Calculated properties

compound, symmetry, case, expt., method, remark, result
Na3OCl, Pm-3m, +1% biaxial strain in the (001) plane, -, rSCAN, -, calculated energy band gap 2.60 eV
LaRhSi3, I4mm, in the LaRhGe3 lattice, -, PBEsol, -, mean distance to the closest neighbouring atom 2.585 Å; mean distance between the Si site and its first-shell neighbors 2.546 Å
zincblende GaP, F-43m, -, "smallest direct gap 2.77 eV (298 K, spectroscopic ellipsometry)", GW (G0W0@PBEsol), -, calculated smallest direct gap 2.741 eV
Ta2Mo3, R-3m, -, -, BLYP, -, formation energy -0.17 eV per atom
AgCuSn3, P3m1, -, -, r2SCAN, -, N(E) within ~0.2 eV of EF 0.413 states/eV per atom
CaAu5, F-43m, -, -, PBE+D3(BJ), -, N(E) within ~0.2 eV of EF 0.321 states/eV per atom
GaAl2P3, P3m1, -, -, HSE06, -, calculated smallest direct gap 3.033 eV
B1 ScSe, -, "+1.5% [110] uniaxial strain, lateral dimensions fixed", -, PBEsol, -, mean distance to the closest neighbouring atom 2.697 Å; shortest Se–X distance (X in the first shell) 2.697 Å; maximum first-shell bond length around selenium 2.718 Å
w-BN, P63mc, -, "BN (hexagonal, P63/mmc): band gap 5.96 eV (indirect)", HSE06+D3(BJ), -, calculated energy band gap 6.54 eV
B2 IrAl, Pm-3m, -, -, PET-OMAD-S (machine-learned potential), -, incompressibility 227 GPa
rocksalt TaC, Fm-3m, -, "electron–phonon coupling constant 0.65 (rock salt, powder, by McMillan's formula, specific heat and Tc with McMillan formula)", PBEsol, -, electron-phonon coupling strength λ 0.761; conduction-electron mean free path at 300 K 4.747 nm
TiH2, I4/mmm, in the ZrH2 lattice, "unstrained TiH2 (Fm-3m): resistivity 71 μΩ cm (polycrystal, 298 K, AC impedance at 10 Hz)", r2SCAN, -, 300 K lattice-scattering resistivity in the basal plane 41.08 uOhm cm; c-axis electron-phonon resistivity at 300 K 39.81 uOhm cm; electron-phonon coupling strength λ 0.275; conduction-electron mean free path at 300 K 5.400 nm
InScN2, P3m1, -, -, PBEsol, doubtful, harmonic mean of the directional hole effective masses 0.575 m_0
B3N2P, I-4m2, -, -, PBE, doubtful, harmonic mean of the directional hole effective masses 0.289 m_0
white tin (Sn), -, at 3 GPa, Sn (I41/amd) at ambient pressure: volume 27.05 Å³/atom (diffraction), r2SCAN, -, mean atomic volume 26.3 A^3/atom
LiAlTe2, I-42d, -, "a = 6.351, c = 11.691 Å", PBEsol, -, theoretical density 4.064 g/cm³; mean distance to the closest neighbouring atom 2.653 Å; a-axis lattice constant 6.341 Å; c-axis lattice parameter 11.75 Å; ⟨d⟩ from the Al site to its 4 NNs 2.624 Å